{"formula": "trigonal ZnCd7S5Se3", "sg": "P3m1, no. 156", "case": "point defect S_Se⁰ (site 3 of 3), 48-atom cell", "xc": "B3PW91", "calculated maximum bandgap in the neighbourhood of the Fermi energy [eV]": 1.962, "calculated HOMO-LUMO gap [eV]": 1.962}
{"formula": "rhombohedral HgCd6S6Se", "sg": "R3m, no. 160", "case": "point defect V_S⁰ (site 1 of 6), 42-atom cell", "xc": "TPSSh", "calculated maximum bandgap in the neighbourhood of the Fermi energy [eV]": 1.432, "calculated HOMO-LUMO gap [eV]": 1.432}
{"formula": "zircon-type LuVO4", "sg": "I41/amd", "case": "Ag substituting for V, 25% Ag", "xc": "GGA-PBEsol", "calculated maximum bandgap in the neighbourhood of the Fermi energy [eV]": 2.178, "calculated HOMO-LUMO gap [eV]": 0.235, "experiment": "undoped LuVO4 (I41/amd): band gap = 3.76 eV (optical absorption)"}
{"formula": "triclinic ZnHg2Cd5S8", "sg": "P1, no. 1", "case": "point defect Hg_Cd⁰ (site 3 of 5), 32-atom cell", "xc": "HISS", "calculated maximum bandgap in the neighbourhood of the Fermi energy [eV]": 2.091, "calculated HOMO-LUMO gap [eV]": 2.091}
{"formula": "orthorhombic CdMgTe2", "sg": "Pmc2_1, no. 26", "case": "point defect Se_Te (site 1 of 2), 12.5% Se", "xc": "GW (G₀W₀@HSE06)", "calculated maximum bandgap in the neighbourhood of the Fermi energy [eV]": 2.487, "calculated HOMO-LUMO gap [eV]": 2.487}
{"formula": "cubic AgLuCs2Cl6", "sg": "Fm-3m, no. 225", "case": "point defect Cs_Ag⁰, 40-atom cell", "xc": "HSE", "calculated maximum bandgap in the neighbourhood of the Fermi energy [eV]": 5.247, "calculated HOMO-LUMO gap [eV]": 5.247}
{"formula": "cubic KAt", "sg": "Fm-3m, no. 225", "case": "point defect V_At⁰, 32-atom cell", "xc": "DD-RSH-CAM", "calculated maximum bandgap in the neighbourhood of the Fermi energy [eV]": 3.554, "calculated HOMO-LUMO gap [eV]": 1.157, "total magnetic moment per cell [μB]": 1, "largest local magnetic moment (spin contribution) [μB]": 0.005}
{"formula": "Y3CuGeS7", "sg": "P63", "case": "Se substituting for S (site 2 of 3), 1 in 28", "xc": "DD-RSH-CAM", "calculated maximum bandgap in the neighbourhood of the Fermi energy [eV]": 3.169, "calculated HOMO-LUMO gap [eV]": 3.169, "experiment": "undoped Y3CuGeS7 (hexagonal, P63): band gap = 2.12 eV (approximate value)"}
{"formula": "monoclinic Al5Ga5CdO16", "sg": "Cm, no. 8", "case": "point defect V_O⁰ (site 8 of 12), 27-atom cell", "xc": "HSE", "calculated maximum bandgap in the neighbourhood of the Fermi energy [eV]": 3.593, "calculated HOMO-LUMO gap [eV]": 3.593}
{"formula": "stannite SnCdCu2S4", "case": "point defect Zn_Cu, 1 in 8", "xc": "HSE", "remark": "doubtful", "calculated maximum bandgap in the neighbourhood of the Fermi energy [eV]": 0.928, "experiment": "undoped SnCdCu2S4 (tetragonal, I-42m): band gap = 1.39 eV"}
{"formula": "tetragonal MnY2Se4", "sg": "I4_1/amd, no. 141", "case": "point defect Ga_Mn, 1 in 4", "xc": "HISS", "remark": "doubtful: the moment doesn't fit the electron count, so bands are partly filled on this k-mesh", "calculated maximum bandgap in the neighbourhood of the Fermi energy [eV]": 1.124, "calculated HOMO-LUMO gap [eV]": 0.000, "total magnetic moment per cell [μB]": 14.5, "largest local magnetic moment (spin contribution) [μB]": 4.617}
{"formula": "Ba2CrO3F", "sg": "P4/nmm", "case": "neutral Ba vacancy (next to 9 O), 28-atom cell", "xc": "DD-r2SCANH", "calculated maximum bandgap in the neighbourhood of the Fermi energy [eV]": 0.652, "calculated HOMO-LUMO gap [eV]": 0.000, "total magnetic moment per cell [μB]": 10, "largest local magnetic moment (spin contribution) [μB]": 2.833}
{"formula": "orthorhombic ZnNa2Ge2Se6", "sg": "Fmmm, no. 69", "case": "point defect As_Se (2-fold site), 1 in 24", "xc": "HSE", "calculated maximum bandgap in the neighbourhood of the Fermi energy [eV]": 1.180, "calculated HOMO-LUMO gap [eV]": 1.180, "total magnetic moment per cell [μB]": 1, "largest local magnetic moment (spin contribution) [μB]": 0.446, "experiment": "undoped ZnNa2Ge2Se6 (tetragonal): band gap = 2.36 eV"}
{"formula": "orthorhombic ZnSiN2", "sg": "Pna21", "xc": "BEEF-vdW", "calculated maximum bandgap in the neighbourhood of the Fermi energy [eV]": 3.510, "calculated HOMO-LUMO gap [eV]": 3.510}
{"formula": "monoclinic SnAg2Se3", "sg": "Cm, no. 8", "case": "point defect In_Sn, 1 in 6", "xc": "HSE", "calculated maximum bandgap in the neighbourhood of the Fermi energy [eV]": 0.713, "calculated HOMO-LUMO gap [eV]": 0.000, "experiment": "undoped SnAg2Se3 (phase not stated): band gap = 0.81 eV (293 K, photoelectric gap, photoconductivity)"}
{"formula": "triclinic H2InPO5", "sg": "P-1, no. 2", "xc": "HSE", "calculated maximum bandgap in the neighbourhood of the Fermi energy [eV]": 5.550, "calculated HOMO-LUMO gap [eV]": 5.550}